First-principles data

Compound	Symmetry	Case	Theory	Remark	Result	lab value
InSbSeTe2	-	sheet, two layers, parallel, Te over Te	PBE+D3(BJ)	-	length of lattice vector a 4.168 Å; ⟨dNN⟩ 2.929 Å; thickness between the outermost atoms 17.43 Å; spacing d between monolayer centers in the bilayer 10.60 Å	-
BiSbSe2Te	-	sheet, two layers, parallel, Se over Te	DFT (LDA)	-	IP 5.56 eV	-
NiNbMo2	Fm-3m	-	DFT-PBE	-	formation energy per atom 0.21 eV per atom	-
NaLiTe2	P3m1	-	PBE+D3(BJ)	doubtful: it includes the strain energy of another functional's geometry	formation energy per atom -0.66 eV per atom	-
C15 HfCo2	Fd-3m	-	DFT-PBE	-	formation energy per atom -0.34 eV per atom	formation enthalpy = -118.2 kJ/mol (298 K, direct synthesis calorimetry)
ordered In₀.₅Al₀.₅As₀.₂₅P₀.₅Sb₀.₂₅	No. 6	-	DFT-PBEsol	-	average bond length from In to its 4 closest atoms 2.621 Å	-
Bi₂Te₂S	-	nanosheet, two layers, turned 180°, Te over Te	RPBE+D3	-	IP 5.25 eV	-
NaLaTiSnO₆	No. 99	1 + 1 superlattice	DFT (LDA)	doubtful	direction-averaged hole mass mh (harmonic mean) 1.711 m_e	-